[rev-vdW-DF2] H3PO4 (P21/c): volume = 9.9 Å³/atom; vs observed: volume = 10.06 Å³/atom (295 K, diffraction)
[BLYP] CeCoIn5 (P4/mmm): bulk modulus = 49 GPa; vs observed: bulk modulus = 78.2 GPa (tetragonal HoCoGa5 type, powder, 295 K, high-pressure x-ray diffraction)
[PBEsol] rutile NiF2 (P42/mnm): longitudinal speed of sound = 6.07 km/s, transverse speed of sound = 2.93 km/s, Debye temperature = 430 K; vs observed: longitudinal speed of sound = 6.147 km/s (rutile, 300 K, isotropic Hill average from single-crystal elastic constants, ultrasonic pulse), transverse speed of sound = 3.088 km/s (rutile, 300 K, isotropic Hill average from single-crystal elastic constants, ultrasonic pulse), Debye temperature = 459 K (single crystal, from elastic constants)
[RPBE] LuSi (Cmcm): volume = 20.5 Å³/atom
[r2SCAN] NaOsO3 (Pnma): lattice constant a = 5.376 Å, lattice constant b = 7.562 Å, lattice constant c = 5.314 Å; vs observed: a = 5.384, b = 7.58, c = 5.328 Å (synchrotron powder XRD, on the paper's own axes)
[r2SCAN] brannerite-type MgV2O6 (C2/m): formation energy = -2.63 eV/atom; vs observed: formation enthalpy = -2208.3 kJ/mol, or -2.5431 eV/atom (298 K)
[AM05] skutterudite CoAs3 (Im-3): computed band gap = 0.00 eV; vs observed: band gap = 0.25 eV (thermal gap, approximate)
[B3LYP] K2ReH9 (P-62m), r2SCAN-optimized structure: computed band gap = 6.85 eV